PdMgCsF₅ (Imma, orthorhombic); r2SCAN+rVV10; ΔH_f -2.81 eV atom⁻¹
Bi₂Zr (I4/mmm, tetragonal); r2SCAN+rVV10; ΔH_f -0.30 eV atom⁻¹
K3BAs2 (C2/c); rev-vdW-DF2; ΔH_f -0.39 eV atom⁻¹
Ag₃AsSe₄ (Pmn2₁, orthorhombic), no spin; r2SCAN+rVV10; ΔH_f -0.08 eV atom⁻¹
Al₂Th (Fd3̄m, cubic); r2SCAN; ΔH_f -0.44 eV atom⁻¹; vs expt.: Al2Th (P6/mmm): formation enthalpy -140 kJ/mol, or -0.485 eV/atom (298 K, direct synthesis calorimetry)
BaPo (Fm-3m); HSE06; ΔH_f -1.84 eV atom⁻¹
Co₃MnGe₂ (P3̄m1, trigonal), no spin; r2SCAN; ΔH_f 0.21 eV atom⁻¹
Cu₂BaSiS₄ (I222, orthorhombic); HSE06; ΔH_f -1.07 eV atom⁻¹
orthorhombic Ba2SiO4 (Pnma); r2SCAN+rVV10; ΔH_f -3.33 eV atom⁻¹; vs expt.: formation enthalpy -549.03 kcal/mol (298 K)
SrMg2Cu9 (P63/mmc); r2SCAN; ΔH_f -0.08 eV atom⁻¹
Cd₃AgSc₄ (P4/mmm, tetragonal); r2SCAN; ΔH_f -0.31 eV atom⁻¹
BaPd2SnAs (I4/mmm); r2SCAN; ΔH_f -0.82 eV atom⁻¹
beta-FeSi₂; r2SCAN; ΔH_f -0.28 eV atom⁻¹; vs expt.: formation enthalpy -81.2 kJ/mol, or -0.281 eV/atom (β)
Cu3Si (P63/mmc); r2SCAN; ΔH_f -0.05 eV atom⁻¹; vs expt.: Cu3Si (phase not stated): formation enthalpy -13.6 kJ/mol
CaSiTeO₆ (P312, trigonal); r2SCAN; ΔH_f -2.31 eV atom⁻¹
BiScSe2 (R-3m); r2SCAN+rVV10; ΔH_f -1.23 eV atom⁻¹
Y₃GeN₂ (C2/m, monoclinic); r2SCAN+D4; ΔH_f -1.56 eV atom⁻¹
InAuMgSe₃ (P1, triclinic); r2SCAN+rVV10; ΔH_f -0.70 eV atom⁻¹
Ca3InN (Pm-3m); r2SCAN; ΔH_f -0.78 eV atom⁻¹
ZnLiCsO₂ (I4̄m2, tetragonal); r2SCAN+rVV10; ΔH_f -1.73 eV atom⁻¹
CdHgPCl (Pmma, orthorhombic); r2SCAN+rVV10; ΔH_f -0.55 eV atom⁻¹
Sc7Sn3N2 (I4/mmm); r2SCAN; ΔH_f -1.21 eV atom⁻¹
V₈MgO₂₀ (Pm, monoclinic); r2SCAN+rVV10; ΔH_f -2.56 eV atom⁻¹
Co₂Fe₁₅Dy₂C (C2/m, monoclinic); r2SCAN; ΔH_f -0.02 eV atom⁻¹